Calculated properties

[PBEsol+SOC] MnSn [P6/mmm, No. 191], (10-11) surface plane, slab thickness = 4.2 Å: largest local magnetic moment (spin contribution) = 3.629 μB, largest magnitude of the atomic orbital moment μL = 0.023 μB
[HSE06] Ru3CoNiAl5 [P4mm, No. 99]: DOS within ~0.2 eV of EF = 0.312 states/eV per atom
[PBEsol] Ti2NbCo2Al3 [Pmm2], neutral Nb-on-Al antisite (next to 4 Al, 2 Nb and 6 Ti), 32-atom cell, from the pure elements: E_f = 0.6 eV
[r2SCAN] Ca8As5Se [I-4, No. 82], point defect Bi_As (site 1 of 2), 1/10 substitution: DOS within ~0.4 eV of EF = 0.411 states/eV per atom
[HSE06] CsLiZrF6 [P312, No. 149], point defect He_i[0], simulation box of 27 atoms: calculated max. energy gap near EF = 9.091 eV, calculated energy gap between occupied and unoccupied states = 9.091 eV
[r2SCAN] LiSrAs [Pnma, No. 62]: atomic volume = 23 A^3/atom; vs experimental value: volume 23.13 Å³/atom (295 K, diffraction)
[HSE06] Ge13Si3 [Cm], Mn substituting for Si (site 2 of 3), 1 in 12: calculated energy gap between occupied and unoccupied states = 0.000 eV, total spin moment ms of the cell = 3.001 μB, largest local magnetic moment (spin contribution) = 3.863 μB
[optB86b-vdW] Fe2AlSi [P4/mmm, No. 123], (110) surface plane, slab thickness = 15.7 Å: net magnetization = 0.2 Bohr magnetons per atom
[SevenNet-l3i5+D3(BJ) (machine-learned potential)] SiTe [Cmc21, No. 36] (remark: doubtful): heat of formation = 0.0 eV per atom
[PBEsol] PuPt2Si2 [P4/nmm, No. 129] (remark: not the ground state): lattice parameter a = 4.179 Å, unit-cell parameter c = 9.782 Å, D_calc = 13.42 g cm⁻³, average nearest-neighbor distance = 2.561 Å, shortest interatomic distance = 2.377 Å
[PBEsol] AgCuSb [P4/nmm], Si substituting for Sb, 1 in 8: DOS within ~0.4 eV of EF = 0.313 states/eV per atom
[SevenNet-l3i5 (machine-learned potential)] Ta4MnSi [P4/mcc, No. 124]: lowest zone-centre optic mode frequency (negative when imaginary) = -129.4 cm^-1
[PBEsol] MgIr2In [Fm-3m, No. 225], point defect Cd_Mg, 1/8 substitution: energy of substitution = 1.2 eV
[MACE-MPA-0 (machine-learned potential)] ScTi2Fe3 [P4/mmm, No. 123]: elastic constant C44 = 67.26 GPa, Hill-averaged Poisson ratio = 0.275, longitudinal sound velocity vl (polycrystalline) = 6.409 km/s, polycrystalline transverse sound velocity = 3.572 km/s, Debye temperature from elastic constants = 494.8 K
[HSE06] Sc4RuRh2Sn [R-3m, No. 166]: DOS within ~0.4 eV of EF = 0.351 states/eV per atom
[HSE06] CsRb2Ag3AsP [R3m, No. 160]: atomic volume = 31 A^3/atom
[HSE06] VSe [Cmcm, No. 63], point defect Nb_V, 1/16 substitution (remark: doubtful: the run may have ended in a false, metastable or unconverged electronic or spin state): calculated max. energy gap near EF = 1.342 eV, calculated energy gap between occupied and unoccupied states = 1.342 eV, total spin moment ms of the cell = 2 μB
[r²SCAN+D3(BJ)] CuBiO2 [C2/m, No. 12], (010) surface plane, slab thickness = 3.6 Å: calculated electronic band gap = 2.0 eV
[HSE06] ScVO4 [Cmcm]: calculated max. energy gap near EF = 4.713 eV, calculated energy gap between occupied and unoccupied states = 4.713 eV; vs experimental value: ScVO4 (I41/amd): optical gap 3.49 eV (77 K, lowest band of the luminescence excitation spectrum)
[TASK] Hf3ZrSe4H8 [R3m, No. 160] (remark: doubtful): CBM effective mass = 0.47 m0
[PBEsol] Sc4O5 [I4/m, No. 87], point defect Va_O[0] (5-fold site), simulation box of 36 atoms: DOS within ~0.4 eV of EF = 0.313 states/eV per atom
[HSE06] Zn3CuSn3SiP8 [C2, No. 5]: DOS within ~0.4 eV of EF = 0.180 states/eV per atom
[HSE06] Ba2HfOS3 [Immm, No. 71], (010) surface plane, slab thickness = 7.5 Å: calculated direct band gap = 2.047 eV
[r2SCAN] Sn3Se4 [C2/m, No. 12], (001) surface plane, slab thickness = 12.4 Å: surface energy σ = 0.3 J/m2
[PBEsol] K2AuSb [Cmcm, No. 63], point defect Cd_Au, 1/8 substitution (remark: doubtful): energy of substitution = 0.8 eV
[PBEsol] Pt9Pd2Zn [P4/mmm]: DOS within ~0.4 eV of EF = 1.191 states/eV per atom
[HSE06] BaVNiP2 [I-4m2, No. 119], (100) surface plane, slab thickness = 3.9 Å: net magnetization = 0.2 Bohr magnetons per atom
[r2SCAN] Ti6Ge2Si [P31m, No. 157], point defect As_Si, 1/6 substitution: energy of substitution = -0.7 eV
[PBEsol] CsCl-type VRu, (110) surface plane, slab thickness = 10.5 Å: DOS within ~0.2 eV of EF = 1.206 states/eV per atom
[HSE06] TaVB4 [P6/mmm, No. 191], (11-20) surface plane, slab thickness = 4.6 Å: E_vac − EF = 5.3 eV
[r2SCAN] Sc3In3Ga2N8 [P2/m, No. 10], point defect Mg_Ga (site 2 of 2), 1/4 substitution: energy of substitution = -0.8 eV
[HSE06] Hf2MoGa5 [I4/mmm], neutral Ga vacancy (next to 8 Ga and 4 Hf), 32-atom cell, from the pure elements (remark: doubtful: it includes the strain energy of another functional's geometry): E_f = 0.2 eV